DFT results

| formula | space group | case | experiment | functional | remark | result |
|---|---|---|---|---|---|---|
| iron gallium carbide Fe6Ga2C | P4/mmm | - | - | hybrid DFT (HSE06) | - | magnetic moment 1.83 μB/atom |
| CuAuS4Cl2 | C2 | - | - | DD-r2SCANH | - | calculated band gap 1.76 eV |
| LiZnAs | P63mc | - | - | PET-OMAD-S (machine-learned potential) | - | isotropic shear modulus μ (Hill approximation) 33.71 GPa; VRH Young's modulus 85.25 GPa; elastic stiffness coefficient c11 111.5 GPa; elastic stiffness coefficient c12 59.73 GPa; elastic stiffness coefficient c13 22.24 GPa; elastic stiffness coefficient c33 115.2 GPa |
| SSb | P-3m1 | sheared by +0.75% between the [11-20] and [0001] axes | - | r2SCAN+D3(BJ) | - | average nearest-neighbor distance 2.731 Å; minimum first-shell distance around Sb 2.665 Å; longest center-to-vertex distance in the Sb coordination polyhedron 2.901 Å |
| As2STe2 | R-3m | - | - | PET-MAD-S 1.6+D3(BJ) (machine-learned potential) | without LO-TO splitting | highest Γ-point phonon frequency 244 cm-1 |
| Mo-Cu compound MoCu | P4/mmm | - | - | hybrid DFT (HSE06) | - | calculated band gap 0.00 eV |
| K6O2S | P-31m | at 3 GPa | - | PBEsol0 | - | volume 26.0 Å^3/atom |
| ordered Sr0.5Ca0.5I2 | P2/m | - | - | DFT-LDA | - | volume 38.8 Å^3/atom |
| CuCNSe | R3m | - | - | WC | - | E_f 0.39 eV/atom |
| KCO3 (potassium peroxydicarbonate) | R-3c | - | - | DFT (r2SCAN) | doubtful: the average over energy may be far from the value at the Fermi level itself, and can even change the other way | electronic DOS in a window of about ±0.2 eV centered on the Fermi energy 1.084 states/eV per atom |
| NbTi3C2 | Pm | - | - | r2SCAN+SOC | - | electronic DOS in a window of about ±0.2 eV centered on the Fermi energy 0.685 states/eV per atom |
| Ta-Rh compound TaRh | Pmma | keeping the MoRh lattice | - | DFT (PBEsol) | - | electronic DOS in a window of about ±0.2 eV centered on the Fermi energy 0.874 states/eV per atom; average electron speed at the Fermi level 4.442 10⁵ m/s |
| AlHNaSb | P63mc | - | - | hybrid DFT (HSE06) | - | volume 22.4 Å^3/atom |
| magnesium zinc cadmium selenide MgZn5CdSe7 | Cm | - | - | DFT (PBEsol) | - | calculated lowest direct bandgap 1.199 eV |
| potassium thallium tantalum oxide KTl2TaO4 | Cm | biaxially strained by -1.5% in the (001) plane | - | DFT (PBEsol) | without LO-TO splitting | highest Γ-point phonon frequency 837 cm-1 |
| magnesium indium tin arsenide MgIn2SnAs4 | I-42m | - | - | CHGNet 0.3.0 (machine-learned potential) | without LO-TO splitting | highest Γ-point phonon frequency 204 cm-1 |
| YScAg2S4 | Cmm2 | - | - | DFT (PBEsol) | - | volume 19.7 Å^3/atom |
| Cu4Ni2Sn3Sb3 | R32 | +2% biaxial strain in the (11-20) plane | - | DFT (r2SCAN) | - | volume 18.6 Å^3/atom |
| NiMoO3 | R-3 | +2% biaxial strain in the (0001) plane | - | hybrid DFT (HSE06) | doubtful: the cells may be in different spin or electronic states, so their differences needn't come from the stated change | highest spin magnetic moment among all atomic sites 1.613 μ_B |
| Mn-Ag compound MnAg8 | I4/mmm | - | - | DFT (r2SCAN) | not the ground state | density ρ 9.869 g/cm³; average nearest-neighbor distance 2.871 Å; a 8.670 Å; lattice parameter c 4.109 Å; Mn-site bond length averaged over the 12 nearest neighbours 2.882 Å |
| Ti-Ta-Sn compound Ti2TaSn | Cmcm | - | - | hybrid DFT (HSE06) | - | E_f -0.31 eV/atom |
| iron cobalt nickel boride FeCo2NiB2 | Fmm2 | - | - | DFT (PBEsol) | - | calculated band gap 0.00 eV |
| PbGe4S2Se3 | R3m | - | - | hybrid DFT (HSE06) | - | volume 23.5 Å^3/atom |
| Mn-Rh compound MnRh | Pmma | - | MnRh (Pm-3m): volume = 14.20 Å³/atom (diffraction) | DFT (PBEsol) | not the ground state; doubtful | volume 11.9 Å^3/atom |